crystal	space group	case	method	remark	result	measured
monoclinic YScIn2N4	P2/m, #10	-	MACE-MPA-0 (machine-learned potential)	-	lowest ω_opt(Γ) (< 0 if imaginary) 85.34 cm-1	-
tetragonal Ta2VC3	I4/mmm, #139	under biaxial strain of -0.75% in the (001) plane	PBEsol	-	average volume per atom 10.3 Å3/atom	-
In2Al2S5O	C2	-	PBEsol	-	average volume per atom 17.7 Å3/atom	-
monoclinic GeSiO4	P2_1/c, #14	(010) in-plane biaxial strain of +2.4%, no out-of-plane cell relaxation	PBE	-	harmonic mean of the directional hole effective masses 1.424 mₑ; strain energy 18.40 meV per atom; average in-plane normal stress (+ tensile, − compressive) 13.36 GPa	-
Ge5SiN8	Pm	at 5 GPa	PET-OMat-S (machine-learned potential)	-	average volume per atom 12.0 Å3/atom	-
monoclinic WVSn2S8	C2/m, #12	uniaxial [010] strain of +1.5%	LDA	-	electronic density of states near the Fermi level (within about 0.4 eV) 0.465 states/eV per atom	-
trigonal Cd3S2Te	P3m1, #156	-	CHGNet 0.3.0 (machine-learned potential)	without LO-TO splitting	highest-frequency Γ mode without LO–TO splitting 234 cm-1	-
rhombohedral SbInSeTe2	R3m, #160	-	PET-OMAD-S (machine-learned potential)	doubtful: it includes the strain energy of another functional's geometry	formation enthalpy -0.25 eV/atom	-
ScCoBC	P4mm	-	r2SCAN	-	calculated energy band gap 0.00 eV	-
orthorhombic CsTlIF2	Imm2, #44	-	PBEsol	-	harmonic mean of the directional hole effective masses 0.647 mₑ	-
tetragonal Au2WS4	P-42m, #111	uniaxial [110] strain of +1.5%	PET-OMat-S+D3(BJ) (machine-learned potential)	-	strain energy 0.744 meV per atom; uniaxial stress (tension positive) 0.593 GPa	-
PbSn4S5	I4/mmm	+0.8% biaxial strain in the (001) plane	PBEsol	-	strain energy 1.455 meV per atom; average in-plane normal stress (+ tensile, − compressive) 1.251 GPa	-
M'-YTaO4	P2/c	-	PBE	-	calculated energy band gap 4.06 eV	band gap 5.1 eV (powder, absorption edge and luminescence excitation)
AuInSn	Amm2	-	r2SCAN	-	average volume per atom 24.4 Å3/atom	-
tetragonal HfZrNb2O8	P422, #89	-	SevenNet-l3i5 (machine-learned potential)	without LO-TO splitting	highest-frequency Γ mode without LO–TO splitting 639 cm-1	-
monoclinic CuZn5O6	Cm, #8	-	PBE	doubtful	magnetic moment 0.08 μB per atom	-